DFT results

At the PBE+U level, LaCdCr3O7 in Cmm2, orthorhombic shows a largest spin moment on one atom of 2.930 μB.
At the PBE+U level, CaMnB3O7 in Cmme, orthorhombic shows a largest spin moment on one atom of 3.880 μB.
At the GGA-PBEsol level, calcite-type VBO3 in R-3c (remark: doubtful) shows a largest spin moment on one atom of 1.850 μB.
According to r²SCAN, Sr3CoRuO6 in C2/c has a largest spin moment on one atom of 2.680 μB.
According to PBEsol+U, CuCrSnS4 in Imma, orthorhombic (+3% shear strain between [100] and [001]) has a largest spin moment on one atom of 3.124 μB.
At the r²SCAN level, KMnPtF5 in Imma, orthorhombic shows a largest spin moment on one atom of 4.590 μB.
According to GGA-PBE, Co4SnSb12 in Im-3, cubic has a largest spin moment on one atom of 0.000 μB.
At the r²SCAN level, Pt4V2Nb2O13 in Imm2, orthorhombic shows a largest spin moment on one atom of 0.990 μB.
Experimentally, LuCrO3 (orthorhombic perovskite, Pnma) has an ordered moment of 2.5 μB (for Cr, neutron diffraction). At the PBE+U level, LuCrO3 in R-3c shows a largest spin moment on one atom of 2.584 μB.
At the HSE level, MnZnS2 in Cm, monoclinic (+1% biaxial strain in the (001) plane) shows a largest spin moment on one atom of 4.221 μB.
In the lab, CoAl2O4 (Fd-3m) shows an ordered moment of 2.4 μB (spinel, powder, for Co, 1.6 K, zero-field 59Co NMR with measured hyperfine coupling). According to LDA, CoAl2O4 in Fd-3m has a largest spin moment on one atom of 2.600 μB.
At the GGA-PBE level, TiVF6Cl2 in Fm-3m, cubic shows a largest spin moment on one atom of 2.064 μB.
In experiments on unstrained CsMnI3 (P63/mmc), the ordered moment is 3.7 μB (powder, for Mn, neutron diffraction). At the GGA-PBE level, cesium manganese iodide in P63/mmc, hexagonal (-2.4% biaxial strain in the (0001) plane) shows a largest spin moment on one atom of 4.217 μB, an energy relative to the unstrained cell of 4.228 meV/atom and a mean in-plane stress, positive in tension of -0.662 GPa.
At the HSE level, Ba2MnVO6 in P4/mmm, tetragonal shows a largest spin moment on one atom of 3.063 μB.
At the PBE+U level, Fe2PbSb3O8 in Ama2 shows a largest spin moment on one atom of 4.300 μB.
According to GGA-PBEsol, Re2O4Cl5 in P1, triclinic has a largest spin moment on one atom of 0.718 μB.